DFT results

[SevenNet-l3i5 (machine-learned potential)] monoclinic Sc2GeSiO7 (Cm): arithmetic mean of the Voigt and Reuss shear moduli = 59.58 GPa, E_VRH = 157.5 GPa, νH = 0.322, longitudinal sound velocity vl (polycrystalline) = 7.819 km/s, speed of sound (shear waves, polycrystal) = 4.009 km/s, ΘD (elastic) = 578.8 K
[r²SCAN+rVV10] trigonal GeYGa3Te7 (P3m1): D_calc = 6.131 g/cm³, mean NN distance = 2.830 angstrom, unit cell dimension a = 4.100 angstrom, c-axis lattice parameter = 23.51 angstrom, avg. NN distance at the Y site (6 neighbors) = 3.048 angstrom
[DFT (PBE)] Al5Ga3Te4Se4, free-standing 2D crystal: computed Eg = 1.27 eV
[DFT (PBEsol)] orthorhombic perovskite barium titanium oxide, under biaxial strain of -1.2% in the (001) plane (remark: without LO-TO splitting): top zone-centre optical mode = 532 cm^-1 [experiment: unstrained BaTiO3 (Amm2): highest zone-centre phonon = 532 cm⁻¹ (Raman scattering)]
[DFT (r2SCAN)] tetragonal sodium niobium oxide (Na3NbO8) (I-42m) (remark: doubtful): hole effective mass mh* harmonically averaged over directions = 4.845 m₀
[DFT (PBE)] rhombohedral potassium scandium oxide (KScO2) (R-3m), under biaxial strain of -0.8% in the (0001) plane (remark: without LO-TO splitting): top zone-centre optical mode = 515 cm^-1
[DFT (PBEsol)] tetragonal CuInGeS4 (I-4), under biaxial strain of +2.4% in the (001) plane: computed minimum direct energy gap = 1.049 eV
[MACE-MPA-0 (machine-learned potential)] cubic Cd2SnSiO6 (Fm-3m): arithmetic mean of the Voigt and Reuss shear moduli = 26.71 GPa, E_VRH = 76.50 GPa, C11 = 285.2 GPa, C12 = 139.3 GPa, C44 = 11.49 GPa, νH = 0.432
[DFT (PBEsol)] quartz (silicon dioxide) (P3221), under biaxial strain of +0.5% in the (0001) plane: mean atomic volume = 12.9 Å³/atom [experiment: unstrained SiO2 (P3221): volume = 12.56 Å³/atom (diffraction)]
[mBJ] tetragonal GaAl6BN8 (P-42m) (remark: doubtful): hole effective mass mh* harmonically averaged over directions = 1.293 m₀
[HSE06@PBE] Ge2SnSiO8 (Pm): computed minimum direct energy gap = 3.593 eV
[DFT (PBEsol)] Au4NF (P-43m) (remark: doubtful): formation enthalpy = 0.46 eV atom⁻¹
[rev-vdW-DF2] hexagonal MoAsBr (P-6m2): density of states N(E) averaged over approximately EF ± 0.2 eV = 0.950 states/eV per atom
[EAM (force field)] monoclinic Co-Au-Ag compound CoAu2Ag (C2/m), ε_[100] = -0.8%, uniaxial: mean atomic volume = 15.4 Å³/atom
[SevenNet-l3i5 (machine-learned potential)] orthorhombic TiNiSn (titanium nickel tin) (Amm2): formation enthalpy = -0.21 eV atom⁻¹
[hybrid DFT (HSE06)] tetragonal yttrium lead niobium oxide (YPb2NbO6) (P4/mmm): computed minimum direct energy gap = 2.475 eV
[PBE+D3(BJ)] trigonal VSnS2Se2 (P3m1), under biaxial strain of -0.8% in the (0001) plane: εzz (z normal to the (0001) plane) = 0.797 %
[DFT (r2SCAN)] monoclinic gallium aluminum nitride (GaAl3N4) (Cm): CBM effective mass = 0.28 m₀
[HSE06+D3(BJ)] tetragonal Cs3Rb2Br2I3 (I4/mmm): computed minimum direct energy gap = 4.812 eV
[DFT (PBEsol)] orthorhombic strontium calcium bismuth oxide (Sr2Ca2Bi2O) (Imm2): D_calc = 5.724 g/cm³, mean NN distance = 2.775 angstrom, unit cell dimension a = 4.782 angstrom, length of lattice vector b = 4.874 angstrom, c-axis lattice parameter = 17.16 angstrom, avg. NN distance at the Bi site (9 neighbors) = 3.412 angstrom
[LAK] Sr2SnTiO6 (P4/mmm) (remark: doubtful: it includes the strain energy of another functional's geometry): formation enthalpy = -3.01 eV atom⁻¹
[DFT (PBEsol)] monoclinic CaCH2O3Cl (C2/m), under biaxial strain of -1% in the (001) plane (remark: doubtful): hole effective mass mh* harmonically averaged over directions = 2.633 m₀
[DFT (LDA)] trigonal YAlO3 (yttrium orthoaluminate) (P3m1): CBM effective mass = 0.38 m₀
[GFN1-xTB (tight binding)] In5GaN6 (Pmm2), +3% biaxial strain in the (001) plane: mean atomic volume = 16.9 Å³/atom